DFT results

| Crystal | Space group | Case | Functional | Remark | Volume [Å³/atom] | experimental value |
|---|---|---|---|---|---|---|
| Cd2CaAs2 | P-3m1, no. 164 | - | PBEsol | - | 23.5 | volume = 23.99 Å³/atom (diffraction) |
| Zn4Te3O | P-43m, no. 215 | - | r2SCAN | - | 23.4 | - |
| Sn4CdS5 | R-3m, no. 166 | - | r2SCAN+SOC | - | 23.7 | - |
| L12 PtAu3 | Pm-3m | - | HSE06 | - | 16.9 | - |
| Zr2N | I41/amd, no. 141 | - | SevenNet-0 (machine-learned potential) | - | 16.8 | - |
| Al2BAs3 | I-4m2, no. 119 | +0.75% biaxial strain in the (001) plane | SCAN+rVV10 | - | 19.7 | - |
| Ga2Te2Se | Cm, no. 8 | - | r2SCAN+D3(BJ) | - | 29.8 | - |
| GaAuMg2Se4 | I-42m, no. 121 | - | MN15 | - | 25.3 | - |
| Cu2Ca3O5 | Immm, no. 71 | - | MS1 | - | 12.4 | - |
| AlB2-type LuB2 | P6/mmm, no. 191 | - | r2SCAN | - | 11.1 | volume = 11.26 Å³/atom (diffraction) |
| Zn6CdTe7 | R3m, no. 160 | - | Stillinger-Weber (force field) | - | 29.1 | - |
| MoW2Zr2Ta | Amm2, no. 38 | - | PBEsol | - | 17.5 | - |
| ReB2-type RuB2 | P63/mmc, no. 194 | +1% uniaxial strain along [0001] | r2SCAN | - | 8.9 | unstrained RuB2 (Pmmn): volume = 8.97 Å³/atom (diffraction) |
| CuAl3P2Se2 | P-4m2 | +2% biaxial strain in the (001) plane | PBEsol | - | 21.2 | - |
| AlBiO3 | P4mm, no. 99 | at 20 GPa | HSE06 | - | 9.9 | - |
| Cd2GeSiP4 | I-4 | - | PET-OMAD-S (machine-learned potential) | - | 21.5 | - |
| AgNiBa2N | P4/mmm, no. 123 | - | HSE06 | - | 24.0 | - |
| LiIn2AlCl6 | Fm-3m | - | HSE06 | - | 23.8 | - |
| ThHfI8 | I-4m2, no. 119 | - | r2SCAN | - | 39.2 | - |
| Co2Al2Si | P-3m1 | +1% uniaxial strain along [0001] | HSE06 | - | 12.6 | - |
| RbNaMg2P2 | P4mm | - | MS1 | - | 25.4 | - |
| Ruddlesden-Popper MnSr2O4 | - | +2.4% biaxial strain in the (100) plane | r2SCAN | not the ground state | 13.3 | unstrained MnSr2O4 (I4/mmm): volume = 12.80 Å³/atom (diffraction) |
| Ba2GeO4 | Ama2, no. 40 | - | rigid-ion Morse (force field) | - | 18.7 | - |
| ordered Cd0.4Zn0.6O | Cm, no. 8 | -1.2% uniaxial strain along [100] | r2SCAN | - | 13.3 | - |